When monoclinic NaLaAl2As2 (space group Pm, #6) is calculated with HSE06@PBE (remark: doubtful: the step to a band edge, which was taken from another method's bands, may not hold here), the computed minimum direct band gap is 0.560 eV.
We ran DFT (r2SCAN) on LaLuCO (space group R3m) (-1.5% uniaxial strain along [0001]) and found that its computed minimum direct band gap is 0.335 eV.
We ran GW (G₀W₀@PBE) on tetragonal HfSnO4 (space group P-4m2, #115) and found that its computed minimum direct band gap is 3.033 eV.
We ran GW (G₀W₀@PBE) on P-AuBr ((001)-plane biaxial strain: +1.6%) and found that its computed minimum direct band gap is 2.666 eV.
We ran DFT (PBE) on tetragonal Sc5GaN6 (space group P4/mmm, #123) ((001)-plane biaxial strain: +2%) (remark: doubtful: the gap is so narrow that the bands may be crossed or inverted) and found that its computed minimum direct band gap is 0.075 eV.
As measured, Al2O3 (R-3c) has a band gap of 8.8 eV. When rhombohedral Al2O3 (space group R-3, #148) is calculated with HSE06@PBE, the computed minimum direct band gap is 7.728 eV.
When rhombohedral InSbSTe2 (space group R3m, #160) is calculated with PBE+D3(BJ) (remark: doubtful: the gap is so narrow that the bands may be crossed or inverted), the computed minimum direct band gap is 0.883 eV.
When orthorhombic Cd2ZnSeTe2 (space group Imm2, #44) ((100)-plane biaxial strain: +3%) is calculated with DFT (PBE), the computed minimum direct band gap is 0.160 eV.
Experimentally, BeSe (F-43m) has a smallest direct gap of 5.5 eV (zincblende, direct gap at zone centre). We ran DFT (LDA) on zinc-blende BeSe and found that its computed minimum direct band gap is 4.437 eV.
As measured, unstrained Ga0.5In0.5P (alloy, F-43m) has a band gap of 1.9 eV (298 K, direct, random alloy (disordered Ga/In)). When InGaP2 (space group P3m1) (-1.6% biaxial strain in the (0001) plane) is calculated with WC+SOC, the computed minimum direct band gap is 0.671 eV.
We ran PBE+D3 on tetragonal In2O2BrI (space group P4mm, #99) (lattice parameters set to Bi2O2BrI values) (remark: doubtful: the gap is so narrow that the bands may be crossed or inverted) and found that its computed minimum direct band gap is 0.392 eV.
In the lab, unstrained CdS (zincblende, F-43m) shows a band gap of 2.4 eV (300 K, direct). We ran GW (G₀W₀@LDA) on zinc-blende CdS (space group F-43m, #216) (uniaxial strain ε = +1.5% along [111]) and found that its computed minimum direct band gap is 1.951 eV.
When orthorhombic ordered Si0.5Ge0.5 (space group Imm2, #44) is calculated with hybrid DFT (HSE06), the computed minimum direct band gap is 0.993 eV.
When tetragonal SrPbZrTiO6 (space group P4mm, #99) is calculated with GLLB-SC, the computed minimum direct band gap is 4.141 eV.
When tetragonal ordered Sn0.25Si0.75 (space group P-4m2, #115) is calculated with hybrid DFT (HSE06), the computed minimum direct band gap is 1.053 eV.
We ran GW (G₀W₀@PBE) on rock-salt CsF and found that its computed minimum direct band gap is 8.456 eV.